1. Be2Hf2AlSb (P-6m2, no. 187): PET-OMAD-S (machine-learned potential) volume 16.1 Å³/atom
2. WMoS4 (P-6m2): r2SCAN+rVV10 computed band gap 0.99 eV; vs experiment: WMoS4 (alloy, P63/mmc): band gap 1.4 eV (photoluminescence at ambient conditions)
3. BiSbSe3 (C2/m, no. 12): r2SCAN+D3(BJ) lattice constant a 14.80 Å, lattice constant b 4.009 Å, lattice constant c 9.649 Å, density 6.614 g/cm³, mean distance to the nearest neighbour 2.680 Å, β of the conventional cell 95.44 °
4. Hf5C2Ge2Sn (R3m, no. 160): DFT-PBEsol volume 19.9 Å³/atom